First-principles data

SrLa3Te4 (1 1 0) surface (space group #65), terminated by a half layer of SrLa, with 2 Te beneath by r2SCAN+rVV10 => work function φ 2.6 eV
ZnMoN2 (space group P63mc), (0001) surface, ending in N over Mo by r2SCAN => work function φ 7.0 eV
Pd5ZnP (0 0 1) surface (space group #123), terminated by 2 Pd, with P beneath by r2SCAN => work function φ 5.0 eV
bcc Au (1 1 0) surface, Au-terminated, with Au beneath by r2SCAN => work function φ 5.1 eV; vs experiment: Au (fcc, (110) 1x2 reconstructed, Fm-3m): work function = 5.28 eV ((110) face, UPS secondary electron cut-off)
Ba2Zr6O13 (0 1 0) surface (space group #12), Ba2Zr6O13-terminated, with Ba2Zr6O13 beneath by r2SCAN => work function φ 1.7 eV
L21 Pd2HfIn (1 1 1) surface, Pd-terminated, with Hf beneath by r2SCAN => work function φ 4.3 eV
MoN2 (10-12) surface (space group #187), MoN-terminated, with N beneath by r2SCAN => work function φ 4.1 eV
YCo3 (10-11) surface (space group #166), Co-terminated, with Y beneath by r2SCAN => work function φ 3.2 eV
CsCl-type YbCd (1 1 1) surface, Yb-terminated, with Cd beneath by r2SCAN => work function φ 2.6 eV
ReBe2 (10-10) surface (space group #194), terminated by 2 Be, with 2 Be and Re2Be beneath by r2SCAN => work function φ 4.8 eV
Lu2BiO2 (space group I4/mmm), (101) surface, ending in Bi over O by r2SCAN => work function φ 3.8 eV
Sc6Pd5Ge (0 1 1) surface (space group #71), terminated by a half layer of Ge, with Sc beneath by r2SCAN => work function φ 3.5 eV
ZrSb (1 1 1) surface (space group #198), terminated by a half layer of Sb, with Zr beneath by r2SCAN => work function φ 4.0 eV
CaNi2Si (10-10) surface (space group #194), CaNi2-terminated, with CaNi2 beneath by r2SCAN => work function φ 3.5 eV
MgZrZn3 (0 2 1) surface (space group #63), terminated by a half layer of Zn, with Mg beneath by r2SCAN => work function φ 3.8 eV
Ta8CN7 (1 0 0) surface (space group #225), Ta4CN3-terminated, with Ta4N4 beneath by r2SCAN => work function φ 3.1 eV